Hf2ZrTaSi2 in Fmm2, orthorhombic by MS-B86bl => density of states within about 0.4 eV of the Fermi energy 0.431 states/eV per atom
Sr3CoC3PN2 in Pm by r2SCAN+rVV10 => average electron effective mass 1.04 m0
monoclinic BaBiO3 in C2/m, monoclinic, Ti-on-Bi substitution (site 2 of 2), 1/6 substitution by PBEsol => substitution energy E_sub -5.85 eV
YSc4AlN6 in Cm, monoclinic, neutral Sc vacancy (site 4 of 4), 24 atoms per supercell by HSE06 => calculated widest gap in the density of states around EF 0.816 eV, calculated highest occupied to lowest unoccupied eigenvalue gap 0.000 eV, total magnetic moment per cell 3 μB, highest spin moment of any atom 0.598 μB
Nb8Ru3IrCo12 in R-3m, rhombohedral by SevenNet-l3i5 (machine-learned potential) => ΔHf -0.19 eV/atom
Nb6RhAu in Pm-3, cubic, neutral Au vacancy, 32-atom host supercell, chemical potentials taken from the elemental phases by PBEsol => defect formation energy 3.72 eV
BaNb4O6 in P4/mmm, H substituting for O (6-fold site), 1 in 24 by PBEsol+DMFT => long-time d-shell moment in the paramagnet (maximum over sites) 0.150 μB, largest instantaneous d-electron local moment 1.586 μB
YSi3 in I4/mmm, tetragonal by v2-sregTM => density of states within about 0.4 eV of the Fermi energy 0.356 states/eV per atom
La3GeS2 in P-3m1, (11-20) surface, 6.4 Å film by HSE06 => vacuum work function 2.96 eV
scheelite-type CaMoO4 in I41/a, Al substituting for Mo, 12.5% Al by HISS (remark: doubtful) => calculated widest gap in the density of states around EF 2.031 eV [experiment: undoped CaMoO4 (tetragonal scheelite, I41/a): band gap = 3.79 eV (powder, UV-vis diffuse reflectance)]
VMo4Ir5(110) slab in P4/mmm, tetragonal, 3.9 Å thick layer by PBEsol => vacuum work function 4.71 eV
BaGa2Al4 in Cmmm, orthorhombic by PBEsol (remark: doubtful) => density of states within about 0.2 eV of the Fermi energy 0.337 states/eV per atom
YScMn2CSi2(010) slab in Cm, monoclinic, 3.7 Å thick layer by HSE06 => vacuum work function 3.41 eV
MgSO4(100) slab in I-4, tetragonal, 5.2 Å thick layer by r2SCAN+D3(BJ) => calculated band-gap energy 6.35 eV
Mg2Rh in P-62m, hexagonal, In-on-Mg substitution (12-fold site), 1/18 substitution by HSE06 => substitution energy E_sub -0.14 eV
ZnSbI in Cmcm, sheet, 1 layer by PBEsol+D3(BJ) => VBM depth below vacuum 4.63 eV
Y8Ge5S in I-4, tetragonal, As-on-Ge substitution (site 2 of 2), 1/10 substitution by SevenNet-0 (machine-learned potential) => substitution energy E_sub -0.99 eV
AgGa3Al(10-10) slab in P6_3mc, hexagonal, 10.2 Å thick layer by SG4 (remark: doubtful: it includes the strain energy of another functional's geometry) => surface energy γ 0.87 J/m^2
TiSnSSe3 in Cm, monoclinic, freestanding sheet, layer count 1 by HSE06+D3(BJ) (remark: doubtful) => vacuum work function 6.03 eV
Au2AgSn in P4/mmm, tetragonal, neutral Au vacancy, 32 atoms per supercell by BLYP => density of states within about 0.4 eV of the Fermi energy 0.317 states/eV per atom
K3TaNb2O9 in Pm, monoclinic, neutral Nb vacancy (site 1 of 2), 30-atom host supercell, chemical potentials taken from the elemental phases by r²SCAN => defect formation energy 18.34 eV
Sc2ZrGaN in P4/mmm by HSE06 => density of states within about 0.4 eV of the Fermi energy 0.415 states/eV per atom
Ti6V2FePt3N3 in C2/m, monoclinic by PBEsol (remark: doubtful: it relaxed to a cell whose proportions differ from the given one's by over 8%) => net magnetic moment μ 0.14 μB per atom
BaLa4 in I4/mmm by HSE06 => density of states within about 0.2 eV of the Fermi energy 1.217 states/eV per atom
CdSnO3(100) slab in Pnma, orthorhombic, 11.2 Å thick layer by HSE06 => electron affinity χ 4.81 eV
Ba2Tb2Co4O11 in Pmmm, orthorhombic by PBEsol => unit-cell parameter a 3.731 Å, lattice parameter b 7.392 Å, lattice constant c 7.750 Å [experiment: a = 3.868, b = 7.513, c = 7.814 Å (diffraction, on the paper's own axes)]
CeNi2P2 in I4/mmm, (100) surface, 5.8 Å film by HSE06 (remark: doubtful) => vacuum work function 3.61 eV
Au4In3Sn3 in P3m1, trigonal by PET-OMat-S (machine-learned potential) => K0 61 GPa
Hf5AlPb2, (101) film, about 7 Å thick by PBEsol => unit-cell parameter a 11.07 Å, lattice parameter b 12.36 Å, average nearest-neighbour interatomic distance 2.861 Å, height difference Δz between the highest and lowest atoms 6.267 Å
TaRhCuGa in F-43m, cubic, neutral Ta antisite on the Ga site, 32-atom host supercell, chemical potentials taken from the elemental phases by PET-MAD-S 1.6 (machine-learned potential) => defect formation energy 1.52 eV
SrPb2Te3 in P-3m1, trigonal by PBEsol (remark: without LO-TO splitting) => highest optical phonon frequency at Γ 136 1/cm
ZnIn2S4 in P6_3mc, hexagonal, neutral In vacancy (4-fold site), 42-atom host supercell, chemical potentials taken from the elemental phases by PET-OMat-S+D3(BJ) (machine-learned potential) => defect formation energy 3.89 eV